Relaxed structures from a DFT study of Cd on Pb's site in Pb2ZrTiO6 (R3m)

They can include metastable forms and reference structures, such as a clean host or a free molecule. Learned potentials proposed many of the starting structures, and made any amorphous part.

A periodic cell (36 O, 12 Pb, 6 Ti and 6 Zr atoms), relaxed in HSE06 with forces of up to 0.17 eV/Å left:
60
Lattice="5.7339 -6.621 -4.7477 -2.867 8.2762 -4.7477 5.7339 6.621 4.7477" pbc="T T T"
O 4.22 2.429 -7.631
Ti 2.861 1.641 -6.231
O 5.707 -1.666 -5.322
O 4.29 0.835 -5.322
O 2.863 3.303 -5.332
O 1.421 5.785 -5.327
O 4.315 5.792 -5.313
O 7.162 5.796 -5.334
Pb 2.892 -1.679 -4.757
Pb 5.728 3.303 -4.75
Pb 5.73 -6.608 -4.739
Pb 2.861 8.263 -4.739
Zr 5.74 -0.002 -3.862
Zr 2.859 4.949 -3.87
Zr 8.589 4.97 -3.866
O 4.214 -0.879 -2.878
O 7.247 -0.886 -2.879
O 5.722 1.751 -2.882
O 1.337 4.08 -2.879
O 4.37 4.081 -2.878
O 7.07 4.097 -2.883
O 2.862 6.703 -2.89
O 8.594 6.718 -2.881
O 1.5 9.03 -2.88
O 4.21 9.041 -2.872
O 7.254 9.067 -2.885
Pb 5.705 -3.34 -2.417
Pb 2.888 1.665 -2.417
Pb 8.654 1.671 -2.418
Pb 5.723 6.59 -2.411
Pb 0.014 6.651 -2.401
Ti 2.867 -1.654 -1.493
Ti 8.582 -1.662 -1.49
Ti 0.012 3.313 -1.489
Ti 5.743 3.295 -1.486
Ti 2.869 8.286 -1.484
O 2.865 -0.011 -0.586
O 8.601 -0.008 -0.583
O 1.419 2.477 -0.579
O 4.305 2.472 -0.581
O 7.159 2.49 -0.572
O 10.033 2.484 -0.579
O 5.715 4.959 -0.586
O 1.436 7.433 -0.577
O 4.28 7.44 -0.575
O 7.174 7.446 -0.575
O 2.856 9.913 -0.571
O 4.31 12.393 -0.58
Pb 2.887 4.989 0.003
Pb 5.719 9.944 -0.005
Zr 8.587 1.634 0.885
Zr 2.869 1.66 0.891
Zr 5.752 6.623 0.874
O 2.876 3.404 1.868
O 8.621 3.398 1.853
O 4.227 5.738 1.856
O 7.236 5.718 1.876
O 5.713 8.364 1.871
O 4.36 10.689 1.86
Pb 5.728 3.365 2.328

A periodic cell (36 O, 12 Pb, 6 Ti and 6 Zr atoms), relaxed in DD-RSH-CAM with forces of up to 0.12 eV/Å left:
60
Lattice="5.7339 -6.621 -4.7477 -2.867 8.2762 -4.7477 5.7339 6.621 4.7477" pbc="T T T"
O 4.188 2.433 -7.629
Pb 2.785 4.922 -7.151
Ti 2.927 1.637 -6.24
O 5.807 -1.671 -5.306
O 4.295 0.849 -5.313
O 2.808 3.31 -5.341
O 1.418 5.809 -5.325
O 4.309 5.803 -5.327
O 7.147 5.801 -5.339
Pb 0.16 3.264 -4.742
Pb 5.888 3.306 -4.75
Pb 2.802 8.267 -4.725
Zr 5.712 -0.005 -3.874
Zr 8.713 4.947 -3.865
Zr 2.95 4.952 -3.859
O 4.226 -0.879 -2.869
O 7.283 -0.826 -2.894
O 5.842 1.763 -2.888
O 1.4 4.084 -2.907
O 4.412 4.061 -2.856
O 7.101 4.165 -2.909
O 2.806 6.708 -2.874
O 8.522 6.716 -2.881
O 1.449 9.007 -2.899
O 4.169 9.069 -2.864
O 7.232 9.068 -2.897
Pb 5.981 6.509 -2.451
Pb 8.524 1.568 -2.406
Pb 2.784 1.664 -2.401
Pb 0.215 6.684 -2.429
Ti 8.595 -1.678 -1.494
Ti 2.879 -1.648 -1.493
Ti -0.028 3.316 -1.485
Ti 5.72 3.285 -1.493
Ti 2.954 8.278 -1.481
O 2.862 -0.009 -0.593
O 8.606 -0.003 -0.586
O 1.465 2.485 -0.6
O 4.351 2.467 -0.567
O 7.194 2.501 -0.594
O 10.091 2.476 -0.555
O 5.795 4.952 -0.596
O 1.445 7.455 -0.591
O 7.185 7.461 -0.591
O 2.81 9.932 -0.567
O 4.295 12.419 -0.594
O 4.271 7.472 -0.532
Pb 11.421 0.017 0.005
Pb 8.573 4.924 0.018
Pb 2.806 4.973 0.007
Zr 8.567 1.631 0.885
Zr 2.837 1.666 0.879
Zr 5.725 6.607 0.865
O 7.253 5.717 1.848
O 2.851 3.416 1.863
O 8.623 3.4 1.858
O 4.247 5.724 1.875
O 5.829 8.359 1.857
O 4.423 10.692 1.903
Pb 5.715 3.372 2.357

A periodic cell (1 Cd, 36 O, 11 Pb, 6 Ti and 6 Zr atoms, charge +1, net moment 1 μB), relaxed in HSE06:
60
Lattice="5.7339 -6.621 -4.7477 -2.867 8.2762 -4.7477 5.7339 6.621 4.7477" pbc="T T T"
O 4.173 2.504 -7.621
Pb 2.839 4.871 -7.188
Ti 2.924 1.654 -6.251
O 4.318 0.909 -5.329
O 2.748 3.323 -5.312
O 1.451 5.846 -5.338
O 4.308 5.774 -5.317
O 7.152 5.842 -5.326
O 5.813 -1.656 -5.25
Pb 0.221 3.183 -4.84
Pb 5.908 3.363 -4.802
Pb 8.557 8.229 -4.748
Zr 5.652 0.044 -3.885
Zr 2.966 4.977 -3.855
Zr 8.755 4.904 -3.849
O 0.351 1.745 -2.977
O 7.24 -0.773 -2.873
O 5.921 1.808 -2.886
O 1.34 4.221 -2.876
O 7.103 4.233 -2.911
O 2.82 6.74 -2.88
O 8.571 6.735 -2.922
O 1.41 9.015 -2.885
O 7.227 9.112 -2.917
O 4.085 -0.615 -2.842
O 4.411 4.089 -2.835
O 4.132 9.139 -2.837
Pb 8.379 1.535 -2.481
Pb 5.998 6.458 -2.519
Pb 0.212 6.852 -2.514
Cd 2.481 1.213 -2.363
Ti 0.158 3.479 -1.59
Ti 2.879 -1.711 -1.479
Ti 8.585 -1.647 -1.477
Ti 5.656 3.276 -1.509
Ti 2.934 8.3 -1.478
O 10.14 2.445 -0.572
O 1.456 2.518 -0.604
O 7.253 2.555 -0.598
O 5.801 4.97 -0.581
O 7.207 7.441 -0.624
O 1.444 7.47 -0.58
O 2.761 9.953 -0.555
O 4.309 12.38 -0.584
O 2.795 -0.052 -0.506
O 8.551 0.003 -0.548
O 4.392 2.44 -0.532
O 4.277 7.53 -0.504
Pb 5.627 -0.002 -0.03
Pb 8.473 4.922 -0.027
Pb 2.76 5.037 -0.001
Zr 2.828 1.713 0.821
Zr 5.68 6.596 0.824
Zr 8.508 1.636 0.892
O 8.685 3.444 1.849
O 2.838 3.445 1.857
O 7.194 5.692 1.855
O 4.214 5.777 1.895
O 4.375 10.577 1.991
Pb 5.667 3.39 2.332

A periodic cell (1 Cd, 36 O, 11 Pb, 6 Ti and 6 Zr atoms), relaxed in HSE06 with forces of up to 0.15 eV/Å left:
60
Lattice="5.7339 -6.621 -4.7477 -2.867 8.2762 -4.7477 5.7339 6.621 4.7477" pbc="T T T"
O 4.201 2.48 -7.65
Ti 2.857 1.656 -6.248
O 2.826 3.328 -5.36
O 1.447 5.842 -5.359
O 7.185 5.828 -5.362
O 5.667 -1.659 -5.316
O 4.295 0.885 -5.329
O 4.346 5.75 -5.278
Pb 2.921 -1.602 -4.76
Pb 5.645 3.293 -4.754
Pb 2.885 8.238 -4.729
Zr 5.798 -0.011 -3.886
Zr 2.811 4.927 -3.86
Zr 8.537 4.987 -3.866
O 7.227 -0.923 -2.852
O 4.136 -0.68 -2.909
O 5.733 1.733 -2.861
O 4.193 3.855 -2.871
O 1.22 4.181 -2.901
O 6.967 4.152 -2.908
O 2.911 6.683 -2.876
O 8.615 6.735 -2.879
O 1.502 9.009 -2.873
O 7.23 9.049 -2.882
O 4.227 9.071 -2.893
Pb 5.726 -3.355 -2.405
Pb 8.754 1.679 -2.431
Pb -0.02 6.612 -2.431
Pb 5.692 6.717 -2.422
Cd 3.366 1.562 -2.312
Ti 8.567 -1.653 -1.483
Ti 2.842 -1.636 -1.49
Ti 0.085 3.288 -1.502
Ti 5.797 3.323 -1.47
Ti 2.843 8.305 -1.49
O 2.857 0.011 -0.587
O 8.585 -0.005 -0.581
O 10.094 2.43 -0.579
O 1.492 2.523 -0.631
O 7.22 2.56 -0.583
O 5.651 4.986 -0.61
O 1.445 7.441 -0.572
O 7.184 7.44 -0.575
O 4.3 7.5 -0.586
O 2.842 9.94 -0.588
O 4.325 12.411 -0.57
O 4.409 2.467 -0.489
Pb 0.011 0.035 -0.017
Pb 2.945 4.948 -0.013
Pb 5.621 9.952 -0.007
Zr 2.885 1.652 0.853
Zr 8.611 1.684 0.869
Zr 5.772 6.643 0.877
O 8.714 3.446 1.845
O 4.212 5.781 1.849
O 5.69 8.394 1.85
O 2.924 3.401 1.856
O 7.205 5.692 1.87
O 4.275 10.683 1.862
Pb 5.675 3.382 2.305

A periodic cell (1 Cd, 36 O, 11 Pb, 6 Ti and 6 Zr atoms, charge +1, net moment 1 μB), relaxed in HSE06 with forces of up to 0.11 eV/Å left:
60
Lattice="5.7339 -6.621 -4.7477 -2.867 8.2762 -4.7477 5.7339 6.621 4.7477" pbc="T T T"
O 4.155 2.583 -7.65
Ti 2.882 1.628 -6.25
O 2.69 3.299 -5.371
O 5.536 -1.64 -5.322
O 4.368 0.994 -5.315
O 4.405 5.661 -5.301
O 1.482 5.944 -5.34
O 7.24 5.899 -5.316
Pb 2.891 -1.633 -4.77
Pb 5.698 3.297 -4.782
Pb 2.893 8.232 -4.749
Zr 5.721 0.005 -3.889
Zr 2.85 4.92 -3.87
Zr 8.583 4.942 -3.841
O 3.092 -3.204 -2.899
O 7.21 -1.036 -2.935
O 4.059 -0.556 -2.895
O 6.008 1.735 -2.883
O 4.138 3.677 -2.93
O 1.195 4.332 -2.909
O 6.939 4.261 -2.871
O 3.054 6.66 -2.862
O 8.757 6.699 -2.881
O 1.466 8.91 -2.882
O 7.185 8.918 -2.901
O 4.201 9.143 -2.87
O 0.47 1.734 -2.843
Pb 5.71 -3.398 -2.461
Pb 8.582 1.629 -2.467
Pb 0.083 6.628 -2.481
Pb 5.729 6.665 -2.441
Cd 2.864 1.685 -2.344
Ti 2.851 -1.636 -1.488
Ti 5.721 3.209 -1.506
Ti 0.017 3.367 -1.49
Ti 2.903 8.27 -1.46
Ti 8.615 -1.673 -1.449
O 2.671 0.02 -0.589
O 8.488 -0.02 -0.583
O 4.43 2.266 -0.58
O 10.205 2.36 -0.575
O 7.218 2.616 -0.561
O 5.355 4.915 -0.593
O 1.55 7.294 -0.582
O 7.259 7.28 -0.596
O 2.755 9.9 -0.557
O 4.392 12.307 -0.557
O 1.635 2.848 -0.549
O 4.394 7.615 -0.519
Pb 5.723 9.963 -0.047
Pb 2.968 4.892 0.11
Zr 2.902 1.612 0.85
Zr 8.62 1.659 0.868
Zr 5.802 6.661 0.898
O 3.114 3.415 1.841
O 7.14 5.515 1.84
O 4.162 5.911 1.867
O 4.294 10.499 1.864
Pb 5.754 3.315 2.31
Pb 5.727 6.584 4.719

A periodic cell (1 Cd, 36 O, 11 Pb, 6 Ti and 6 Zr atoms, charge +1, net moment 1 μB), relaxed in DD-RSH-CAM with forces of up to 0.11 eV/Å left:
60
Lattice="5.7339 -6.621 -4.7477 -2.867 8.2762 -4.7477 5.7339 6.621 4.7477" pbc="T T T"
O 4.175 2.487 -7.634
Pb 2.852 4.883 -7.159
Ti 2.926 1.66 -6.256
O 5.841 -1.642 -5.277
O 4.315 0.907 -5.333
O 2.77 3.322 -5.325
O 1.447 5.845 -5.348
O 4.306 5.777 -5.325
O 7.144 5.844 -5.34
Pb 0.233 3.173 -4.824
Pb 5.915 3.372 -4.779
Pb 8.561 8.209 -4.73
Zr 5.64 0.048 -3.887
Zr 8.772 4.895 -3.84
Zr 2.981 4.982 -3.848
O 0.329 1.739 -2.989
O 7.232 -0.769 -2.882
O 4.085 -0.635 -2.853
O 5.904 1.804 -2.881
O 1.361 4.2 -2.891
O 7.115 4.224 -2.921
O 2.819 6.74 -2.878
O 8.572 6.728 -2.919
O 1.407 9.017 -2.891
O 7.226 9.106 -2.93
O 4.431 4.103 -2.838
O 4.128 9.126 -2.837
Pb 8.361 1.521 -2.457
Pb 6.011 6.452 -2.501
Pb 0.204 6.868 -2.482
Cd 2.452 1.205 -2.355
Ti 0.175 3.491 -1.601
Ti 2.883 -1.712 -1.478
Ti 8.583 -1.645 -1.482
Ti 5.659 3.277 -1.506
Ti 2.932 8.299 -1.477
O 8.541 0 -0.563
O 1.455 2.521 -0.618
O 7.251 2.549 -0.601
O 10.14 2.472 -0.57
O 5.818 4.973 -0.594
O 1.446 7.483 -0.582
O 7.213 7.453 -0.631
O 2.776 9.953 -0.562
O 4.306 12.39 -0.584
O 2.796 -0.054 -0.519
O 4.398 2.455 -0.524
O 4.272 7.526 -0.513
Pb 5.621 -0.004 -0.009
Pb 8.462 4.923 -0.007
Pb 2.746 5.031 0.015
Zr 2.827 1.715 0.818
Zr 5.665 6.592 0.824
Zr 8.498 1.629 0.904
O 7.198 5.71 1.843
O 2.813 3.445 1.854
O 8.651 3.439 1.852
O 4.199 5.772 1.886
O 4.403 10.591 1.985
Pb 5.669 3.382 2.357

A periodic cell (1 Cd, 36 O, 11 Pb, 6 Ti and 6 Zr atoms), relaxed in DD-RSH-CAM:
60
Lattice="5.7339 -6.621 -4.7477 -2.867 8.2762 -4.7477 5.7339 6.621 4.7477" pbc="T T T"
O 4.197 2.476 -7.656
Pb 2.835 4.912 -7.134
Ti 2.86 1.649 -6.25
O 2.837 3.325 -5.37
O 1.435 5.831 -5.361
O 7.174 5.823 -5.365
O 5.688 -1.653 -5.337
O 4.282 0.879 -5.333
O 4.337 5.762 -5.3
Pb 5.735 -6.579 -4.741
Pb 2.928 -1.605 -4.733
Pb 5.648 3.291 -4.732
Pb 2.881 8.23 -4.705
Zr 5.808 -0.02 -3.882
Zr 2.813 4.92 -3.856
Zr 8.531 4.99 -3.865
O 7.248 -0.919 -2.865
O 4.156 -0.706 -2.913
O 5.696 1.726 -2.866
O 4.212 3.875 -2.882
O 6.976 4.132 -2.911
O 1.227 4.165 -2.904
O 2.887 6.682 -2.887
O 8.592 6.74 -2.884
O 1.506 9.012 -2.88
O 4.225 9.055 -2.896
O 7.231 9.057 -2.89
Pb 8.763 1.689 -2.404
Pb -0.006 6.597 -2.411
Pb 5.691 6.718 -2.39
Cd 3.401 1.547 -2.299
Ti 2.844 -1.635 -1.491
Ti 8.565 -1.647 -1.486
Ti 0.093 3.286 -1.503
Ti 5.798 3.333 -1.469
Ti 2.84 8.31 -1.492
O 2.879 0.01 -0.598
O 8.595 -0.004 -0.59
O 10.092 2.442 -0.591
O 1.484 2.524 -0.626
O 7.219 2.559 -0.594
O 5.67 4.985 -0.614
O 1.433 7.446 -0.583
O 7.176 7.449 -0.584
O 4.292 7.498 -0.597
O 2.847 9.936 -0.598
O 4.315 12.428 -0.584
O 4.408 2.481 -0.499
Pb 2.959 4.94 0.012
Pb 5.61 9.966 0.01
Zr 2.882 1.65 0.855
Zr 8.598 1.687 0.874
Zr 5.777 6.65 0.883
O 8.693 3.446 1.842
O 4.233 5.764 1.844
O 4.279 10.697 1.842
O 2.922 3.401 1.852
O 7.223 5.711 1.86
O 5.665 8.4 1.851
Pb 5.659 3.393 2.331

A periodic cell (1 Cd, 36 O, 11 Pb, 6 Ti and 6 Zr atoms, charge +1, net moment 1 μB), relaxed in DD-RSH-CAM with forces of up to 0.12 eV/Å left:
60
Lattice="5.7339 -6.621 -4.7477 -2.867 8.2762 -4.7477 5.7339 6.621 4.7477" pbc="T T T"
O 4.271 2.435 -7.626
Ti 2.841 1.665 -6.236
O 4.27 0.8 -5.361
O 5.672 -1.66 -5.326
O 3.002 3.298 -5.28
O 1.433 5.751 -5.333
O 4.307 5.843 -5.332
O 7.159 5.793 -5.334
Pb 3.019 -1.676 -4.759
Pb 5.536 3.204 -4.843
Pb -2.733 8.227 -4.755
Pb 2.93 8.238 -4.725
Zr 5.799 -0.015 -3.911
Zr 2.765 4.956 -3.856
Zr 8.459 4.922 -3.841
O 5.413 1.763 -2.966
O 4.26 -0.881 -2.895
O 7.26 -0.854 -2.867
O 4.373 4.218 -2.869
O 8.641 6.717 -2.9
O 2.88 6.755 -2.904
O 4.273 9.087 -2.942
O 1.586 9.153 -2.866
O 1.63 -0.662 -2.837
O 7.056 4.001 -2.786
O 1.314 4.077 -2.847
O 7.306 9.085 -2.838
Pb 8.867 1.522 -2.47
Pb -0.244 6.507 -2.491
Pb 5.848 -3.255 -2.397
Pb 5.59 6.744 -2.413
Pb 2.865 11.491 -2.407
Cd 3.269 1.238 -2.323
Ti 5.563 3.465 -1.614
Ti 2.868 -1.711 -1.485
Ti 8.621 -1.651 -1.469
Ti 0.097 3.278 -1.502
Ti 2.795 8.283 -1.5
O 8.648 0.006 -0.568
O 1.375 2.451 -0.557
O 4.299 2.522 -0.594
O 7.066 2.495 -0.572
O 9.971 2.542 -0.6
O 5.64 5.007 -0.565
O 4.279 7.504 -0.614
O 7.162 7.508 -0.576
O 2.922 9.965 -0.598
O 4.31 12.456 -0.594
O 2.933 -0.055 -0.511
O 1.441 7.526 -0.535
Pb 2.963 4.984 0.03
Pb 5.567 9.953 -0.015
Zr 2.899 1.66 0.851
Zr 8.727 1.656 0.893
Zr 5.835 6.642 0.871
O 8.573 3.446 1.85
O 4.354 10.81 1.817
O 2.883 3.432 1.858
O 4.226 5.841 1.855
O 5.563 8.409 1.857
